DFT results

Crystal  Symmetry  System  Theory  Remark  Volume [Å³/atom]  measured
Cu<sub>2</sub>SrGeS<sub>4</sub>  P3<sub>2</sub>21  -  HSE06 hybrid DFT  -  20.9  Cu2SrGeS4 (P32): volume = 20.81 Å³/atom (diffraction)
MnCo2InN  P4/mmm  +1.6% uniaxial strain along [001]  DFT (PBEsol)  -  11.3  -
CuPt<sub>3</sub>Si<sub>6</sub>  R-3m  -  PET-OMat-S (machine-learned potential)  -  16.0  -
ZnGeAs<sub>2</sub>  Ama2  -  DFT (PBEsol)  -  22.5  ZnGeAs2 (I-42d): volume = 22.40 Å³/atom (diffraction)
Al<sub>2</sub>STe<sub>2</sub>  Imm2  -  r2SCAN meta-GGA  -  29.6  -
Al<sub>4</sub>Fe<sub>5</sub>Cr  P4/mmm  +1.5% uniaxial deformation along [001]  MACE-MPA-0 (machine-learned potential)  -  11.7  -
YLiGa  C2/m  -  SevenNet-0 (machine-learned potential)  doubtful: it relaxed to a cell whose proportions differ from the given one's by over 8%  20.9  -
LaY5As6  C2/m  -1% biaxial strain in the (010) plane  DFT (PBEsol)  -  24.2  -
Ga<sub>2</sub>Cu<sub>2</sub>La  P4/nmm  -  PET-OMat-S (machine-learned potential)  -  18.6  -
SbScO3  R3m  -  OFR2  -  14.6  -
Ba2Cu2BiSb  P-4m2  -  optB86b-vdW  -  29.6  -
ordered SnS<sub>0.25</sub>Se<sub>0.5</sub>Te<sub>0.25</sub>  R3m  -  DFT (PBEsol)  -  26.7  -